Computed values

Sr3VO4F [I4/mcm] by DFT (PBE) → theoretical density 4.85 g/cm³, E_hull (compound itself excluded from the hull) 116 meV atom⁻¹, atomization energy per atom 5.42 eV per atom, total density of states (TDOS) at EF 0.06 per eV per atom
mercuric bromoiodide (HgIBr) [P213] by hybrid DFT (HSE06) → calculated energy band gap 3.05 eV [experiment: HgIBr (alloy, Cmc21): band gap 2.7 eV (approximate absorption edge from UV-vis diffuse reflectance)]
LaNiPt4 [P-6m2] by DFT (PBE) → net magnetic moment μ 0.00 Bohr magnetons per atom
Cu3MnO4 [Pmma] by DFT (r2SCAN) (remark: the magnetic order is undecided) → net magnetic moment μ 0.00 Bohr magnetons per atom
MnFe2P2 [I4/mmm] by DFT (r2SCAN) → calculated energy band gap 0.00 eV
CuAu-I Ga0.5Al0.5As by hybrid DFT (HSE06) → calculated energy band gap 1.88 eV
LiEuTi2O6 [R3] by the Hubbard-I limit (on PBEsol, with multiplets scaled to measurement) → energy to transfer an electron from the filled bands into the 4f shell 3.26 eV, Ln valence from DFT+Hubbard-I 3
K2NiF4-type Sr2VO4 by r2SCAN, from the Fermi surface → average plasma frequency 2.22 eV
Cs2CaVF6 [Fm-3m] by r2SCAN+U → calculated energy band gap 3.52 eV
Y2V2O3S2 [I4/mmm] by r2SCANh → calculated energy band gap 1.54 eV
Cu3O4 [Fm-3m] by DFT (r2SCAN) → maximum local magnetic moment 0.20 Bohr magnetons, saturation magnetisation μ_0M_s 0.13 T, absolute value of the spin polarization at EF 65 %, ferromagnetic stabilization energy relative to the lowest competing magnetic order 4.6 meV per magnetic atom
antiperovskite Tm3InN by DFT (PBE) → theoretical density 9.98 g/cm³, E_hull (compound itself excluded from the hull) -87 meV atom⁻¹, total density of states (TDOS) at EF 0.38 per eV per atom
Ca2Au3Al [P63/mmc] by DFT (PBE) → E_form -0.67 eV per atom
BaB2O3F2 [R32] by DFT (PBE) → cell volume per atom 12.2 Å³ per atom
Ba2SrSb2 [Pnma] by r2SCAN+rVV10 → E_form -1.27 eV per atom
Sr4CuZnW2O12 [P4/m] by DFT (r2SCAN) → calculated Eg^dir 0.50 eV